Simulation summary

WMoSe4 (P-6m2) was studied in HSE06@PBE, where its computed E_g equals 1.20 eV. In experiments on Mo0.5W0.5Se2 (monolayer, P63/mmc), the optical gap is 1.57 eV (monolayer, 300 K, photoluminescence). Within PW91, vacancy-ordered double perovskite cesium hexachloroplumbate(IV) (at 6 gigapascals) is found to have a computed E_g of 0.86 eV. calcium cyanamide (R3̄m, #166) was studied in PBE0@PBE, where its computed E_g equals 5.60 eV. 27R-silicon carbide (+2% [11̄00] uniaxial strain) was studied in GFN1-xTB (tight binding), where its computed E_g equals 2.27 eV. Measurements on unstrained SiC (phase not stated) find a band gap of 3.2 eV. Within DFT-LDA, SnPt2Se6 (P-3m1) (+3% uniaxial strain along [0001]) is found to have a computed E_g of 0.00 eV. Within HSE06@PBE, SnZrPb₂O₆ (Fm3̄m, #225) is found to have a computed E_g of 3.67 eV. Within HSE, vacancy-ordered double perovskite rubidium hafnium chloride (Fm3̄m, #225) is found to have a computed E_g of 5.53 eV. Within WC, wurtzite InP (P63mc) is found to have a computed E_g of 0.37 eV. In experiments on InP (P63mc), the band gap is 1.42 eV (nanostructure, 300 K, photoluminescence). SnGeSi₁₀ (Cm, #8) (-3.6% (010) biaxial strain, out-of-plane dimension fixed) was studied in GFN1-xTB (tight binding) (remark: doubtful: the gap is so narrow that the bands may be crossed or inverted), where its computed E_g equals 0.06 eV. Within GW (G0W0 from PBE), ZnMg₂O₃ (P3̄m1, #164) (-1.5% [0001] uniaxial strain) is found to have a computed E_g of 5.16 eV. ScSbSeTe₂ (P2₁/m, #11) ((001) biaxial strain, ε = -4.5%) was studied in HSE (remark: doubtful: the k-points may have missed a band edge, or a crossing of bands), where its computed E_g equals 1.29 eV. ordered MoS₀.₅Se₁.₅ (P3m1, #156) was studied in GGA-PBE, where its computed E_g equals 0.47 eV. Within PW91, W (Im-3m) (+1.5% biaxial strain in the (110) plane, other dimensions held) is found to have a computed E_g of 0.00 eV. In experiments on unstrained W (Im-3m), the band gap is 0 eV (a metal, no gap). erniggliite (Tl₂As₂SnS₆) ((0001) biaxial strain, ε = -2.4%) was studied in HSE06@PBE, where its computed E_g equals 1.88 eV. In experiments on unstrained Tl2As2SnS6 (P-3), the band gap is 1.68 eV (powder, diffuse reflectance). Within HSE06@PBE, Bi₅Sb₃Se₁₂ (Pm, #6) is found to have a computed E_g of 1.39 eV. TiNb3Li4 (Im-3m) (-2% biaxial strain in the (111) plane) was studied in DFT-LDA, where its computed E_g equals 0.00 eV. A nanosheet of SnNiO₂Cl₂ (+1.5% uniaxial strain along the shortest lattice vector, other dimensions fixed) was studied in DFT-LDA, where its computed E_g equals 0.00 eV. Within GGA-PBE, Co2Pt2PdNi (C2/m) is found to have a computed E_g of 0.00 eV. Within rSCAN, WNb₄C₂N₃ (P6̄m2, #187) is found to have a computed E_g of 0.00 eV. rock-salt aluminum nitride was studied in HSE06@PBE, where its computed E_g equals 5.99 eV. Measurements on AlN (2H, P63mc) find a band gap of 6.2 eV (300 K). Within HSE06@PBE, carbon dioxide (P6₂22, #180) is found to have a computed E_g of 8.73 eV. Within BLYP, Y3Sc2Al2N7 (R3m) (-1% biaxial strain in the (0001) plane) is found to have a computed E_g of 0.25 eV. ordered Rb₀.₅K₀.₅Au (Fm3̄m, #225) was studied in GGA-PBE (remark: doubtful: the gap is so narrow that the bands may be crossed or inverted), where its computed E_g equals 0.14 eV. NaK₅S₃ (P6̄2m, #189) was studied in HSE03, where its computed E_g equals 2.08 eV.